At the PBE level, Li2InV [P63/mmc] (at 2 GPa) shows a magnetic moment of 0.70 μB/atom.
Experimentally, MoSe2 (bilayer, P63/mmc) has a highest zone-centre phonon of 354 cm⁻¹ (few layers, 2 layers, 4 K, near-resonant Raman). At the rev-vdW-DF2 level, 3R-molybdenum diselenide (remark: without LO-TO splitting) shows a highest phonon wavenumber at q = 0 (without LO–TO splitting) of 341 1/cm.
According to PBE0, tetragonal ordered Ba₀.₅Ca₀.₅HfO₃ [P4/mmm] has a theoretical lowest direct bandgap of 6.306 eV.
According to PBE, GeSiO3 [Amm2] has a lowest optical phonon frequency at Γ (imaginary shown as negative) of -61.28 1/cm.